With TASK, we obtain for gallium(III) antimonide a computed electronic band gap of 0.77 eV. Experimentally, it has a band gap of 0.67 eV (zincblende, 300 K).
With DFT-HSE06, we obtain for Sr4BaO5 [R-3m, no. 166] a computed electronic band gap of 4.21 eV.
With GW (G0W0 from r2SCAN), we obtain for aluminium nitride a computed electronic band gap of 6.37 eV. Experimentally, it has a band gap of 6.2 eV (adamantine, 300 K).
Calculations on MgLu2O4 [Cmcm, no. 63] with DFT-HSE06 yield a computed electronic band gap of 4.96 eV.
Calculations on cubic BaZrO3 [Pm-3m] with QSGW yield a computed electronic band gap of 6.40 eV. In the lab, it shows a band gap of 4.97 eV (powder, 295 K, diffuse reflectance).
With DFT-r2SCAN, we obtain for trirutile iron(III) tellurate a computed electronic band gap of 1.44 eV.
Calculations on Bi2Ge3S6 [R3m] with r2SCAN+rVV10 yield a computed electronic band gap of 0.00 eV.
With DFT-r2SCAN, we obtain for Ir2MgSc3 [P-3m1, no. 164] a computed electronic band gap of 0.00 eV.
With DD-r2SCANH with spin-orbit coupling, we obtain for HgMgTe2 [R3m, no. 160] a computed electronic band gap of 0.85 eV.
Calculations on TiGaOF5 [P1, no. 1] with DFT-HSE06 yield a computed electronic band gap of 5.92 eV.
Calculations on Si2ON2 [Cmc21] with DFT-HSE06 yield a computed electronic band gap of 6.68 eV.
With HSE06 with spin-orbit coupling, we obtain for cubic trihafnium tetranitride a computed electronic band gap of 1.83 eV. Experimentally, it has a band gap of 1.8 eV (cubic Th3P4 type, nearly direct; spectroscopy combined with theory, soft X-ray spectroscopy).
With DFT-r2SCAN, we obtain for BiAg5O4 [P2_1/c, no. 14] a computed electronic band gap of 1.82 eV.
With DFT-HSE06, we obtain for SnCdLi2Te4 [I-4, no. 82] a computed electronic band gap of 1.84 eV.
With DFT-HSE06, we obtain for Cu2PbO2 [C2/c, no. 15] a computed electronic band gap of 1.49 eV. In the lab, it shows a band gap of 1.7 eV (powder, optical measurement).
Calculations on GaZnAsS [R3m, no. 160] with DD-r2SCANH with spin-orbit coupling yield a computed electronic band gap of 2.05 eV.
Calculations on copper(II) monofluorophosphate [P-1, no. 2] with HSE06+D3 yield a computed electronic band gap of 3.93 eV.
Calculations on ScPrGe [I4/mmm, no. 139] with DFT-r2SCAN (remark: 4f levels left out) yield a computed electronic band gap of 0.00 eV.
With G0W0 with spin-orbit coupling, we obtain for GeSi3 [P-4m2] a computed electronic band gap of 1.04 eV.
Calculations on TiPb3O5 [P2_1, no. 4] with r2SCANh yield a computed electronic band gap of 3.62 eV.
Calculations on gadolinium indate [P6_3cm, no. 185] with DFT-HSE06 yield a computed electronic band gap of 3.44 eV.
Calculations on Ba4TiO6 [R-3c] with an optimally tuned hybrid with spin-orbit coupling yield a computed electronic band gap of 4.66 eV.
With evGW0, we obtain for In3Sb5O12 [I-43m, no. 217] a computed electronic band gap of 4.15 eV.
With DFT-HSE06, we obtain for W2TiO8 [C2/m, no. 12] a computed electronic band gap of 3.85 eV.
Calculations on Ti2Ni-type PdMg2 with DFT-r2SCAN yield a computed electronic band gap of 0.00 eV.
With DFT-HSE06, we obtain for CsTe2O6 [R-3m, no. 166] a computed electronic band gap of 1.53 eV. As measured, CsTe2O6 (R-3m) has a band gap of 1.36 eV (powder, diffuse reflectance).
Calculations on PdSr2O3 [Immm, no. 71] with r2SCAN+rVV10 yield a computed electronic band gap of 0.57 eV.
With DFT-HSE06, we obtain for Hg4Te3Se [Pmn21] a computed electronic band gap of 0.00 eV.
Calculations on Ba4Nb2O9 [P321] with DFT-r2SCAN yield a computed electronic band gap of 4.14 eV.
With DFT-HSE06, we obtain for MnNb2O6 [Pbcn] a computed electronic band gap of 3.43 eV.
Calculations on GaYBa2Te5 [Cmc2_1, no. 36] with DD-RSH-CAM with spin-orbit coupling yield a computed electronic band gap of 1.18 eV. Experiment gives it a band gap of 1.08 eV (powder, diffuse reflectance).
With DFT-HSE06, we obtain for La2Sr2O5 [Cmce, no. 64] a computed electronic band gap of 4.95 eV.